First-principles data

formula, symmetry, case, functional, volume [Å³/atom], observed
MgZnO2, R3m, -, PET-OMat-S (machine-learned potential), 12.3, -
monoclinic CaPbZrTiO₆, Pm, biaxially strained by +1% in the (010) plane, DFT (PBEsol), 13.5, -
alpha-KHF2, I4/mcm, +0.75% uniaxial strain along [110], DFT-LDA, 12.3, unstrained KHF2 (I4/mcm): volume 13.68 Å³/atom (diffraction)
tetragonal LaYAl₂O₆, I4̄2m, biaxially strained by -2.4% in the (001) plane, DFT (PBEsol), 10.1, -
monoclinic Sc₃InAlN₅, C2/m, -, PET-OMat-S (machine-learned potential), 11.2, -
PtNi3Cu2Al4, P3m1, -0.5% biaxial strain in the (10-10) plane, EAM (force field), 14.8, -
alpha-cristobalite GeO2, P41212, -, DFT (PBE), 15.7, GeO2 (P42/mnm): volume 9.26 Å³/atom (diffraction)
rhombohedral YScIn₂N₄, R3̄m, under uniaxial strain of -3% in the [112̄0] direction, MACE-MPA-0 (machine-learned potential), 12.9, -
α′-CoFe, -, under 12 GPa, rSCAN, 10.8, CoFe (Pm-3m) at ambient pressure: volume 11.66 Å³/atom (diffraction)
tetragonal CsPbIF₂, P4/mmm, -, AM05, 32.5, -
B2 LuIr, Pm-3m, -, BLYP, 19.7, volume 18.46 Å³/atom (diffraction)
tetragonal InCuH₂O₂, P4̄m2, under 6 GPa, PBE+D3(BJ), 10.1, -
trigonal CdBeSeTe, P3m1, -, PET-OMat-S (machine-learned potential), 26.1, -
cubic titanium carbide, -, -, MACE-MPA-0 (machine-learned potential), 10.2, volume 10.13 Å³/atom (diffraction)
monoclinic Sc₂GaAlO₆, Cm, under uniaxial strain of -0.75% in the [100] direction, DFT (PBEsol), 10.9, -
4H-silicon carbide, P6₃mc, under 15 GPa, MACE-MPA-0 (machine-learned potential), 9.9, SiC (R3m) at ambient pressure: volume 10.34 Å³/atom (diffraction)
cubic AuIn, Pm3̄m, -, DFT (PBEsol), 20.1, -
orthorhombic tantalum pentoxide, Pmmn, -, DFT (PBE), 14.1, Ta2O5 (Pmmm): volume 12.73 Å³/atom (diffraction)
face-centered cubic platinum, -, -, DFT (PBEsol), 15.0, volume 15.08 Å³/atom (diffraction)
GeSiO4, C2221, -, PET-OMat-S (machine-learned potential), 15.3, -
trigonal In₃GaSe₂S₂, P3m1, biaxially strained by +3% in the (0001) plane, MACE-MPA-0+D3(BJ) (machine-learned potential), 28.5, -
In4AlAs5, R3m, -, MACE-MPA-0 (machine-learned potential), 28.3, -
KLaHf2Se6, P4/mmm, -, DFT (r2SCAN), 27.8, -
RuCoNiSi6, P3m1, +0.5% biaxial strain in the (10-10) plane, DFT (PBEsol), 13.4, -